Simulation summary

Compound, Symmetry, Case, measured, Theory, Result
LaLuCu2O4, P-3m1, -, -, GAM, mean electron mass 0.85 electron masses
LaPb₂TaO₆, I4/m, -, -, DFT (PBEsol), lowest optical phonon at the zone centre (negative if imaginary) -134.3 cm⁻¹
TaCu2Al, P63/mmc, -, -, DFT-LDA, density of states within about 0.2 eV of the Fermi level 0.278 states/eV per atom
La₃InO, Pm-3m, same cell size and shape as Gd₃InO, -, DFT (PBEsol), density of states within about 0.2 eV of the Fermi level 0.568 states/eV per atom
NaScAs2O7, C2, +2% biaxial strain in the (001) plane, "NaScAs2O7 (C2): a = 6.959, b = 8.712, c = 4.817 Å (single crystal, 293 K, single-crystal X-ray diffraction, on the paper's own axes)", HSE06 hybrid DFT, lattice constant a 7.116 Å; lattice constant b 8.965 Å; lattice constant c 4.760 Å; density 3.693 g/cm³; mean distance to the nearest neighbour 1.777 Å; shortest distance from As to its first shell of neighbours 1.669 Å
CaCoSb₂, P4/nmm, -, -, DFT (PBEsol), net moment 0.1 μB per atom
BaNi₂Ga₅, Immm, -, -, vdW-DF-cx, calculated band gap 0.0 eV
Ca₄PS₂Cl, I4/mmm, -, -, DFT (PBEsol), lowest optical phonon at the zone centre (negative if imaginary) 111.6 cm⁻¹